## K2AgAuTe2 [P-6m2], (11-20) surface, 4.7 Å film
MACE-MPA-0 (machine-learned potential) results
γ_surf: 0.26 J m-2

## tetragonal perovskite SnTiO3 [No. 99]
r²SCAN results
calculated largest Eg near the Fermi energy: 1.245 eV
calculated occupied-unoccupied gap: 1.245 eV
observed: SnTiO3 (R-3): band gap 1.82 eV (powder, diffuse reflectance)

## tetragonal La1 Ni1 Rh1 Sb1 Sn1(100) [No. 129], 6.6 Å thin film
HSE12s+SOC results
remark: doubtful
DOS near EF (about ±0.2 eV): 0.490 states/eV per atom

## monoclinic Co1 Ga1 Mo4 S3 Se5 [No. 8]
r²SCAN results
remark: doubtful: the cells may differ in a second way, such as a distortion that only some of them made, so their differences needn't come from the stated change
energy relative to the composition-weighted average of Mo4CoGaS8 and Mo4CoGaSe8 in their F-43m forms: 20.78 meV per atom

## SnGeBi2Se5 [Cm]
TASK results
calculated largest Eg near the Fermi energy: 0.679 eV
calculated occupied-unoccupied gap: 0.679 eV

## tetragonal Na2 O4 Rb1 Sb1(100) [No. 121], 11.9 Å thin film
MS-PBEl results
calculated bandgap energy: 3.04 eV

## Cd6SSe2Te3 [Pmm2]
HSE06 results
calculated largest Eg near the Fermi energy: 1.317 eV
calculated occupied-unoccupied gap: 1.317 eV

## tetragonal Ca1 Cs2 F4(001) [No. 139], 7.4 Å thin film
HSE06 results
average nearest-neighbor distance: 2.517 Å
separation of the film's two opposite outermost atomic planes: 4.489 Å
shortest nearest-neighbor distance: 2.241 Å